Simulation summary

Task: estimate the PBEsol result for Ru: the Ru(0001) surface with 3 N and 2 H added, structure 9309a4.
Answer: energy from the start -0.20 eV

Task: estimate the HSE result for monoclinic Cu₂SiS₃.
Answer: theoretical least direct gap 2.51 eV
As measured, it has a band gap of 2.56 eV (powder).

Q: What does LDA give for TiC on 1.2 nm HfO2 and 0.4 nm SiO2, oxygen plane with 3 C, contact plane with 2 Hf and 2 Ta?
A: The threshold voltage is 0.428 V, the channel charge is 6.27 10¹²/cm², the effective work function is 4.61 eV and the work of separation is 9.40 J/m².

Q: What does r²SCAN give for OsRh₂Ir₂ (No. 12)?
A: The density is 18.58 g/cm³, the energy above competing phases is 25 meV/atom, the cohesive energy is 6.65 eV/atom and the states at Fermi level is 0.98 per eV per atom.